{"compound": "cesium cobalt trichloride (CsCoCl₃)", "space_group": "#194", "measured": "ordered moment = 3.11 μB (for Co, extrapolated to 0 K, by neutron diffraction, on a single crystal)", "method": "PBEsol+U", "maximum atom-resolved spin moment [μ_B]": 2.633}